Within DFT-PBE, Zn2SiO4 (space group I-42d) (-1% biaxial strain in the (001) plane) is found to have a volume of 12 Å3/atom. Experimentally, unstrained Zn2SiO4 (R-3) has a volume of 12.52 Å³/atom (diffraction).
Within DFT-PBEsol, wurtzite InN (space group P63mc) (+1.5% biaxial strain in the (0001) plane) is found to have a lowest zone-centre optic mode frequency (negative when imaginary) of 86.96 cm⁻¹.
MnTe (space group P63/mmc) (at 1 GPa) was studied in DFT-PBEsol, where its ΔV/V0 equals -2.454 %.
KLaMg₂O₄ (space group P4/mmm) (under biaxial strain of -1.5% in the (001) plane) was studied in DFT-PBEsol, where its lattice strain Δd/d0 of the (001) planes equals 0.654 %.
Within PET-OMat-S (machine-learned potential), PrRu₂Si₂ (space group I4/mmm) is found to have a volume of 18 Å3/atom.
Within DFT-PBE, delta-AuSn (+3% (101̄0) biaxial strain, out-of-plane dimension fixed) is found to have a N(E) within ~0.2 eV of EF of 0.346 states/eV per atom and an average vF of 11.01 10⁵ m/s.
Within optB88-vdW, Mg4PbSiO8 (space group F-43m) is found to have a bulk modulus K of 134 GPa.
Within DFT-r2SCAN, SrIn₂Si₂ (space group I4/mmm) (in the unit cell of SrAg₂Si₂) is found to have a N(E) within ~0.2 eV of EF of 0.460 states/eV per atom.
Within DFT-PBEsol, Ge3Si3N8 (space group Pm) (-1.5% biaxial strain in the (100) plane, other dimensions held) is found to have an elastic strain energy of 8.649 meV/atom and an average in-plane stress (tensile positive) of -8.044 GPa.
Within EAM (force field), FeCoNi (space group I4mm) (under biaxial strain of -2% in the (100) plane) is found to have an elastic strain energy of 8.114 meV/atom and an average in-plane stress (tensile positive) of -5.889 GPa.
Sn₃SiO₈ (space group P2/m) (in the unit cell of Sn₃GeO₈) was studied in HSE06@PBE, where its theoretical smallest valence-to-conduction band gap at the same k-point equals 2.354 eV.
MoSi3O8 (space group P-4m2) (at 12 GPa) was studied in DFT-PBE, where its N(E) within ~0.4 eV of EF equals 0.188 states/eV per atom, its spin polarization near the Fermi level equals -10.66 % and its largest atomic spin magnetic moment equals 0.270 μ_B.